MnPtGa (P63/mmc): calculated and measured properties

Lattice constant a. Calculations give 4.257 Å with DFT-LDA and 4.295 Å with DFT (PBEsol). Measurements give 4.334 Å (single crystal, 300 K, single-crystal X-ray diffraction), 4.331 Å (300 K, neutron powder diffraction) and 4.328 Å (diffraction).

Lattice constant c. Calculations give 5.334 Å with DFT (PBEsol) and 5.247 Å with DFT-LDA. In the lab it is 5.574 Å (300 K, neutron powder diffraction), 5.576 Å (diffraction) and 5.583 Å (single crystal, 300 K, single-crystal X-ray diffraction).

Net moment. Calculations give 1.103 μB/atom with DFT (PBE), 1.14 μB/atom with optB86b-vdW, 1.128 μB/atom with DFT (PBEsol), 1.127 μB/atom with TPSS and 1.064 μB/atom with DFT-LDA. In the lab it is 1.1 μB/atom (saturated by a field of about 0.5 T along c, from 2 to 50 K, by magnetometry, on a single crystal).

Volume. Calculations give 14.5 Å³/atom with optB86b-vdW, 15.08 Å³/atom with PET-OMat-S (machine-learned potential), 15.1 Å³/atom with SevenNet-0 (machine-learned potential), 13.75 Å³/atom with DFT-LDA and 14.21 Å³/atom with DFT (PBEsol). In the lab it is 15.08 Å³/atom (diffraction).